| Compound | Space group | System | Functional | Remark | Result | lab value |
|---|---|---|---|---|---|---|
| orthorhombic antiperovskite Ba3GeO | - | (001)-oriented surface, 3.7 Å thick | HSE06 | - | calculated electronic band gap 0.2 eV | bulk Ba3GeO (orthorhombic inverse perovskite, Pnma): band gap 0.58 eV (ceramic, 300 K, diffuse reflectance) |
| Pb3SeTe2 | P4/nmm | (100)-oriented surface, 11.3 Å thick | PBEsol | - | VBM depth below vacuum 4.6 eV | - |
| BaInTeO6 | P312 | neutral interstitial In (In_i), 27-atom supercell, elemental reference states | optPBE-vdW | - | energy of formation -5.8 eV | - |
| CaPt7Sb2P2 | I4/mmm | Pb at the Sb position (Pb_Sb), on 1 of 4 sublattice sites | r2SCAN | - | density of electronic states g(E) within roughly 0.4 eV on either side of the Fermi level 0.343 states/eV per atom | - |
| Zr2Pt2Ga | C2/c | - | PBEsol | - | density of electronic states g(E) within roughly 0.2 eV on either side of the Fermi level 0.768 states/eV per atom; shear modulus (VRH average) 50.94 GPa; Young's modulus E in the Hill approximation 139.2 GPa; polycrystalline Poisson's ratio ν (Hill average) 0.366; longitudinal acoustic velocity (polycrystalline average) 4.450 km s⁻¹; vt (polycrystal) 2.048 km s⁻¹ | - |
| inverse trirutile WV2O6 | - | Sc at the W position (Sc_W), on 1 of 4 sublattice sites | PBEsol | - | substitutional energy -3.9 eV | - |
| PrPd2Si2 | I4/mmm | (100)-oriented surface, 4.1 Å thick | PBEsol | not the ground state | density of electronic states g(E) within roughly 0.2 eV on either side of the Fermi level 2.134 states/eV per atom; spin polarisation in the vicinity of the Fermi level 57.57 %; largest single-site spin moment (m_max) 2.112 Bohr magnetons | - |
| RhCo2Ni | P4mm | - | r2SCAN | - | formation enthalpy 0.0 eV per atom | - |
| BaMgAu | P4/nmm | (100)-oriented surface, 13.4 Å thick | PBEsol | - | work function 2.9 eV | - |
| YScIn2N4 | P21/m | - | HISS | - | calculated direct gap Eg,dir 2.879 eV; reciprocal of the direction-averaged inverse hole effective mass 0.540 m_e | - |
| Ga-III | I4/mmm | - | PBEsol | - | density of electronic states g(E) within roughly 0.2 eV on either side of the Fermi level 0.353 states/eV per atom; Fermi velocity averaged over the Fermi surface 17.31 10⁵ m/s | - |
| KTaN2 | I-42d | - | PET-MAD-S 1.6 (machine-learned potential) | without LO-TO splitting | highest optical phonon frequency at Γ 941 cm⁻¹ | - |
| In3Ga5Sb8 | P3m1 | Cd at the Ga position (Cd_Ga) (site 1 of 5), on 1 of 15 sublattice sites | GAM | - | substitutional energy 0.5 eV | - |
| Mg2AuZn3 | R-3m | Cd at the Mg position (Cd_Mg), on 1 of 8 sublattice sites | PBEsol | - | density of electronic states g(E) within roughly 0.4 eV on either side of the Fermi level 0.244 states/eV per atom | - |
| CaAl2Se4 | Cccm | neutral interstitial Al (Al_i), 28-atom simulation cell | PBEsol | - | calculated largest eigenvalue gap in the neighborhood of the Fermi level 1.694 eV; calculated E_gap (HOMO-LUMO) 0.000 eV | - |
| NaCrSe2 | R3m | Cl at the Se position (Cl_Se) (site 2 of 2), on 1 of 14 sublattice sites | HSE06 | - | calculated largest eigenvalue gap in the neighborhood of the Fermi level 1.020 eV; calculated E_gap (HOMO-LUMO) 0.210 eV; total spin moment per cell 22 Bohr magnetons; largest single-site spin moment (m_max) 3.388 Bohr magnetons | - |
| Zr2Ni4InGa | P-3m1 | - | MACE-MPA-0 (machine-learned potential) | without LO-TO splitting | highest optical phonon frequency at Γ 238 cm⁻¹ | - |
| In2Ga3P2Sb3 | Cm | (010)-oriented surface, 4.2 Å thick | HISS+SOC | - | calculated electronic band gap 2.1 eV | - |
| 1T'-WTe2 | P21/m | - | r²SCAN+D3(BJ) | - | mean interlayer spacing ⟨d⟩ 7.129 Å | - |
| BaInAs | Pnma | P substituting for As, 25% P | PBEsol | - | density of electronic states g(E) within roughly 0.4 eV on either side of the Fermi level 0.229 states/eV per atom | - |
| Ni3AuSb8 | R-3 | neutral Sb antisite on the Au site (Sb_Au), 48-atom supercell, elemental reference states | HSE06 | doubtful: it includes the strain energy of another functional's geometry | energy of formation 0.6 eV | - |
| Mo2V2STe7 | P3m1 | - | PBEsol+DMFT | - | largest paramagnetic-state d-shell local moment at long times 0.827 Bohr magnetons; max. instantaneous d moment 2.034 Bohr magnetons | - |
| Sr2HfPbO6 | P21/c | (010)-oriented surface, 8.8 Å thick | TASK | - | calculated direct gap Eg,dir 2.594 eV | - |
| SrInBi2 | P4/mmm | neutral interstitial O atom (O_i), 32-atom supercell, elemental reference states | HSE06 | doubtful: it includes the strain energy of another functional's geometry | energy of formation -1.8 eV | - |
| AuCuF6 | P21/c | - | vdW-DF2 | doubtful: the gap is so narrow that the bands may be crossed or inverted | calculated direct gap Eg,dir 0.381 eV | - |
| Pt4Cu2Al9 | P-1 | Mn at the Cu position (Mn_Cu), on 1 of 4 sublattice sites | HSE06 | - | density of electronic states g(E) within roughly 0.4 eV on either side of the Fermi level 0.192 states/eV per atom | - |
| La2RuZn3 | R-3m | - | HSE06 | - | density of electronic states g(E) within roughly 0.4 eV on either side of the Fermi level 0.556 states/eV per atom | - |
| Ni8InAu3Zn4 | Immm | - | PET-OMat-S (machine-learned potential) | - | shear modulus (VRH average) 48.11 GPa; Young's modulus E in the Hill approximation 130.3 GPa; highest phonon frequency at q = 0 for the cell used in the calculation 244.4 cm⁻¹; polycrystalline Poisson's ratio ν (Hill average) 0.354; longitudinal acoustic velocity (polycrystalline average) 4.367 km s⁻¹; vt (polycrystal) 2.077 km s⁻¹ | - |
| MoTlOCl4 | C2 | isolated sheet, 1L | rVV10 | - | energy of cleavage 0.3 J m-2 | - |
| As2SSe2 | R-3m | isolated sheet, 1L | TM | - | VBM depth below vacuum 5.2 eV | - |
| K6Fe2O5 | Cm | neutral K vacancy (V_K) (4-fold site), 26-atom simulation cell | HLE16 | doubtful | calculated largest eigenvalue gap in the neighborhood of the Fermi level 0.680 eV; calculated E_gap (HOMO-LUMO) 0.040 eV | - |
| ε-molybdenum trioxide | - | Co at the Mo position (Co_Mo), on 1 of 8 sublattice sites | r²SCAN-L | - | calculated largest eigenvalue gap in the neighborhood of the Fermi level 0.869 eV; calculated E_gap (HOMO-LUMO) 0.869 eV | undoped MoO3 (orthorhombic alpha-MoO3, Pnma): band gap 3.2 eV |